Calculated properties

We ran r2SCAN on orthorhombic Cu<sub>2</sub>SiTe<sub>2</sub>Se (space group #36) and found that its net magnetization is 0.00 μB/atom.

When interstitial H (H<sub>i</sub>) in orthorhombic Pd<sub>5</sub>CsAs<sub>3</sub> (space group #63) is calculated with r2SCAN (remark: in a cell of 36 atoms), the E<sub>b</sub> of one added H atom is -0.16 eV and the ΔV on adding one H atom is 4.0 Å3.

We ran HSE06+D3 on tetragonal GaCdAgTe<sub>3</sub> (space group #122) and found that its ΔE<sub>f</sub> is -0.35 eV per atom.

When rhombohedral Bi<sub>3</sub>YO<sub>6</sub> (space group #148) is calculated with r2SCAN, the self-trapped electron level depth is 2.11 eV, the electron self-trapping energy is 0.74 eV and the Bi-site electron polaron level below the conduction band edge is 2.11 eV.

When ScV2O4 (space group I41/amd) is calculated with r2SCAN, the mean atomic volume is 11.2 A^3/atom.

When orthorhombic Ni<sub>5</sub>PrB<sub>2</sub> (space group #71) is calculated with r2SCAN, the density is 8.20 g/cm^3, the energy relative to competing phases is 52 meV per atom and the N(E<sub>F</sub>) is 0.45 per eV per atom.

We ran r2SCAN on interstitial He (He<sub>i</sub>) in monoclinic Zr<sub>5</sub>HfN<sub>5</sub> (space group #12) and found that its E<sub>b</sub> of one added He atom is -3.04 eV, its ΔV on adding one He atom is 3.7 Å3 and its change in total cell magnetisation on addition of one helium atom is 0.00 Bohr magnetons.

When the (100) surface of Ag4Ta7(AsF6)F42 (space group P1) is calculated with r²SCAN+D4, the surface energy γ is 0.09 J m⁻².

Experimentally, MoN (P63mc) has a shear modulus of 190 GPa (ultrasonic sound velocities). We ran r2SCAN on δ1-molybdenum mononitride and found that its modulus of elasticity in shear is 180 GPa and its elastic modulus (E) is 465 GPa.

We ran HSE06+D3 on tetragonal In<sub>2</sub>CdSiSb<sub>4</sub> (space group #121) and found that its net magnetization is 0.00 μB/atom.

When orthorhombic TiSc<sub>3</sub>N<sub>4</sub> (space group #65) is calculated with r²SCAN+rVV10, the mean atomic volume is 10.7 A^3/atom.

We ran r2SCAN on the (110) facet of triclinic Ba<sub>3</sub>Ge<sub>2</sub>B<sub>6</sub>O<sub>16</sub> (space group #2) (remark: may be polar) and found that its surface energy γ is 0.82 J m⁻².